First-principles data

Formula  Space group  Case  Method  Remark  Result  experiment
alpha-PbO2-type germanium dioxide  -  (010) plane strained biaxially by -3%  r2SCAN  -  calculated lowest direct bandgap 3.097 eV  unstrained GeO2 (rutile, P42/mnm): band gap 4.68 eV (10 K, optical absorption)
Ir₄Cu₃  I4/mmm, no. 139  -  r2SCAN  -  V/N 13.3 Å3/atom  -
Be2Zn3Se5  R3m  -  r2SCAN  -  direction-averaged hole mass m_h (harmonic mean) 0.379 mₑ  -
BiInS₂  R3̄m, no. 166  -  r2SCAN  -  V/N 25.8 Å3/atom  -
CuIr₆Fe  P4/mmm, no. 123  -  PET-OMat-S (machine-learned potential)  -  lowest optical phonon frequency at Γ (imaginary shown as negative) 84.81 cm⁻¹  -
CuBS₂  P2₁, no. 4  uniaxial [001] strain of +1.5%, laterally clamped  r2SCAN  -  strain energy 1.576 meV per atom; σ_uniaxial (tensile > 0) 2.340 GPa  -
MgNi₇  Fm3̄m, no. 225  -  r2SCAN  -  magnetic moment 0.52 Bohr magnetons per atom  -
alpha-cristobalite silica  P4₁2₁2, no. 92  -  WC  -  direction-averaged hole mass m_h (harmonic mean) 1.833 mₑ  -
ScSiTe₃  P3̄1m, no. 162  -  PET-OMAD-S+D3(BJ) (machine-learned potential)  -  Voigt–Reuss–Hill shear modulus 23.71 GPa; polycrystalline Young's modulus (Hill) 58.92 GPa; elastic stiffness c11 83.94 GPa; elastic stiffness c12 18.06 GPa; elastic stiffness c13 22.93 GPa; elastic stiffness c33 53.01 GPa  -
Hf4N3  C2/m  -2% biaxial strain in the (001) plane  HSE06  -  calculated E_gap 0.00 eV  -
Al₄Cu₅Pt  P3m1, no. 156  (0001) plane strained biaxially by -3.6%  PBEsol  -  calculated E_gap 0.00 eV  -
Al₄InBAs₆  P3m1, no. 156  -  PBEsol  -  incompressibility 73 GPa  -
TaMn4Au  F-43m  -  MACE-MPA-0 (machine-learned potential)  -  enthalpy of formation -0.05 eV per atom  -
Mn₂SnSeS₂  C2/m, no. 12  in the unit cell of SnPt₂SeS₂  PBEsol  -  magnetic moment 1.11 Bohr magnetons per atom  -
Bi₂Si₃O₉  P6₃/m, no. 176  (101̄0) plane strained biaxially by -1.5%  r2SCAN  -  calculated lowest direct bandgap 4.187 eV  -
Sc2PbSb  Cmcm  -  OFR2  -  density of states within about 0.2 eV of the Fermi energy 0.402 states/eV per atom  -
C₄H₇BrINSe₂  Cc, no. 9  in the unit cell of C₄H₇BrINS₂  HSE06  -  calculated E_gap 3.38 eV  -
CdCaBaSb₂  Cmc2₁, no. 36  uniaxial [100] strain of +3%, laterally clamped  r2SCAN  -  calculated lowest direct bandgap 0.685 eV  -
RuLiO₃  P2₁/m, no. 11  -  LDA  -  V/N 10.9 Å3/atom  -
Al₆NiPtTi₄  Imm2, no. 44  -  r²SCAN+rVV10  -  enthalpy of formation -0.57 eV per atom  -
Cs2MnF5  P4/mmm  +1.5% biaxial strain in the (001) plane  LDA  not the ground state  highest spin moment of any atom 3.547 Bohr magnetons; magnetocrystalline anisotropy per atom (positive favours an easy axis over an easy plane) 0.173 meV per atom; MCA energy density (+ easy axis, − easy plane) 1.393 MJ/m³; orbital moment m_orb of the most strongly magnetic element -0.024 Bohr magnetons; strain energy 0.843 meV per atom; average in-plane stress (σ_xx + σ_yy)/2 (tensile > 0) 0.569 GPa  -
HgSn₂Pb₂S₅  Cm, no. 8  +1.5% biaxial strain in (001), no Poisson relaxation  PET-OMat-S (machine-learned potential)  -  strain energy 2.591 meV per atom; average in-plane stress (σ_xx + σ_yy)/2 (tensile > 0) 1.004 GPa  -
SnIn₂MgN₄  I4̄2m, no. 121  -  PBEsol  -  lowest optical phonon frequency at Γ (imaginary shown as negative) 132.3 cm⁻¹  -
In₂PAs  Pm, no. 6  (100) plane strained biaxially by +0.5%  r2SCAN  -  V/N 27.2 Å3/atom  -